r2SCAN meta-GGA predicts that LiRh$_2$As (Fm$\bar{3}$m) (pressure: 6 GPa) (remark: without LO-TO splitting) has a maximum zone-center phonon frequency (no LO-TO splitting) of 452 cm-1.
PBE+D3(BJ) predicts that TiPtS$_4$ (P2/m) (remark: without LO-TO splitting) has a maximum zone-center phonon frequency (no LO-TO splitting) of 342 cm-1.
MEAM (force field) gives CoAl$_3$ (P4/mmm) ((001)-plane biaxial strain: +2.4%, cell clamped out of plane) (remark: without LO-TO splitting) a maximum zone-center phonon frequency (no LO-TO splitting) of 318 cm-1.
rigid-ion Morse (force field) gives ScAlO$_3$ (scandium orthoaluminate) (C2/m) (remark: without LO-TO splitting) a maximum zone-center phonon frequency (no LO-TO splitting) of 867 cm-1.
DFT (PBEsol) gives NaAuO (Cmme) (remark: without LO-TO splitting) a maximum zone-center phonon frequency (no LO-TO splitting) of 633 cm-1.
SevenNet-0 (machine-learned potential) gives Ca$_2$ScTaO$_6$ (P4/mmm) (remark: without LO-TO splitting) a maximum zone-center phonon frequency (no LO-TO splitting) of 809 cm-1.
MACE-MPA-0 (machine-learned potential) gives Sr$_2$HfZrO$_6$ (Amm2) (remark: without LO-TO splitting) a maximum zone-center phonon frequency (no LO-TO splitting) of 783 cm-1.
r2SCAN meta-GGA predicts that ZrCrN2 (P4/mmm) (remark: without LO-TO splitting) has a maximum zone-center phonon frequency (no LO-TO splitting) of 557 cm-1.
DFT (PBE) gives GaAlNP (Pmm2) (remark: without LO-TO splitting) a maximum zone-center phonon frequency (no LO-TO splitting) of 552 cm-1.
r2SCAN+rVV10 predicts that TeSe (P3$_2$21) (remark: without LO-TO splitting) has a maximum zone-center phonon frequency (no LO-TO splitting) of 181 cm-1.
SevenNet-l3i5+D3(BJ) (machine-learned potential) predicts that Na$_3$AsSe$_3$ (R3c) (remark: without LO-TO splitting) has a maximum zone-center phonon frequency (no LO-TO splitting) of 225 cm-1.
r2SCAN+D3(BJ) predicts that InTe (Fm-3m) (at 4 GPa) (remark: without LO-TO splitting) has a maximum zone-center phonon frequency (no LO-TO splitting) of 109 cm-1.
SevenNet-0 (machine-learned potential) gives NaAgNb$_2$O$_6$ (R3) (remark: without LO-TO splitting) a maximum zone-center phonon frequency (no LO-TO splitting) of 858 cm-1.
PET-OMat-S (machine-learned potential) predicts that Cd$_3$Mg$_3$S$_5$Te (P3m1) (remark: without LO-TO splitting) has a maximum zone-center phonon frequency (no LO-TO splitting) of 368 cm-1.
DFT (PBE) gives trigonal elemental selenium (remark: without LO-TO splitting) a maximum zone-center phonon frequency (no LO-TO splitting) of 230 cm-1. In the lab, Se (P3221) shows a highest zone-centre phonon of 236 cm⁻¹ (chain-structured selenium, powder, Raman spectroscopy).
DFT-LDA predicts that graphite (C) (P63/mmc) (-0.8% biaxial strain in the (0001) plane) (remark: without LO-TO splitting) has a maximum zone-center phonon frequency (no LO-TO splitting) of 1659 cm-1. In experiments on unstrained C (graphite, P63/mmc), the highest zone-centre phonon is 1588 cm⁻¹ (E1u infrared-active mode, infrared spectroscopy).
PBE+D4 predicts that In$_4$P$_2$AsSb (P$\bar{4}$m2) (pressure: 2 GPa) (remark: without LO-TO splitting) has a maximum zone-center phonon frequency (no LO-TO splitting) of 317 cm-1.
DFT (PBE) predicts that GeSi3 (P3m1) (+1.6% uniaxial strain along [0001], other dimensions held) (remark: without LO-TO splitting) has a maximum zone-center phonon frequency (no LO-TO splitting) of 475 cm-1. Experiment gives Si0.75Ge0.25 (diamond-type random alloy, Fd-3m) a highest zone-centre phonon of 502 cm⁻¹ (film, 300 K, Raman scattering).
MACE-MPA-0 (machine-learned potential) gives Mn$_2$Fe$_4$CdPb (R$\bar{3}$m) (remark: without LO-TO splitting) a maximum zone-center phonon frequency (no LO-TO splitting) of 212 cm-1.
PET-OMat-S (machine-learned potential) gives Nb$_6$CN$_5$ (P2/m) (remark: without LO-TO splitting) a maximum zone-center phonon frequency (no LO-TO splitting) of 696 cm-1.
rVV10 predicts that WMo3S8 (P-6m2) (-0.8% biaxial strain in the (0001) plane) (remark: without LO-TO splitting) has a maximum zone-center phonon frequency (no LO-TO splitting) of 449 cm-1.
rVV10 gives GeBi2Sb2Te7 (P3m1) (remark: without LO-TO splitting) a maximum zone-center phonon frequency (no LO-TO splitting) of 154 cm-1.
DFT (PBEsol) gives Pt2Mo-type VNi$_2$ (Immm) (remark: without LO-TO splitting) a maximum zone-center phonon frequency (no LO-TO splitting) of 278 cm-1.
DFT-LDA gives CuSbSe$_2$ (copper antimony diselenide) (P3m1) (remark: without LO-TO splitting) a maximum zone-center phonon frequency (no LO-TO splitting) of 240 cm-1. Experimentally, CuSbSe2 (Pnma) has a highest zone-centre phonon of 223.1 cm⁻¹ (film, far-infrared FTIR).
PET-OMat-S+D3(BJ) (machine-learned potential) predicts that InGaN2 (P3m1) (+1.2% shear strain between [0001] and [1-100]) (remark: without LO-TO splitting) has a maximum zone-center phonon frequency (no LO-TO splitting) of 641 cm-1.
r2SCAN meta-GGA gives cubic caesium hexafluoroaluminate (remark: without LO-TO splitting) a maximum zone-center phonon frequency (no LO-TO splitting) of 565 cm-1.
DFT (PBEsol) predicts that ScGaO$_3$ (R3c) (using the ScAlO$_3$ cell parameters) (remark: without LO-TO splitting) has a maximum zone-center phonon frequency (no LO-TO splitting) of 727 cm-1.
DFT (PBEsol) predicts that wurtzite AlP (P63mc) (at 8 GPa) (remark: without LO-TO splitting) has a maximum zone-center phonon frequency (no LO-TO splitting) of 475 cm-1.
DFT (PBE) predicts that HfZr (P-6m2) (+3% biaxial strain in the (0001) plane) (remark: without LO-TO splitting) has a maximum zone-center phonon frequency (no LO-TO splitting) of 136 cm-1.
DFT (PBE) gives chalcopyrite MgSiP2 (I-42d) (+3% biaxial strain in the (001) plane, other dimensions held) (remark: without LO-TO splitting) a maximum zone-center phonon frequency (no LO-TO splitting) of 434 cm-1.
PET-MAD-S 1.6+D3(BJ) (machine-learned potential) gives InSbI$_6$ (R3) (remark: without LO-TO splitting) a maximum zone-center phonon frequency (no LO-TO splitting) of 171 cm-1.
SevenNet-l3i5 (machine-learned potential) gives Pb$_3$HfNb$_2$O$_9$ (P4/mmm) (remark: without LO-TO splitting) a maximum zone-center phonon frequency (no LO-TO splitting) of 585 cm-1.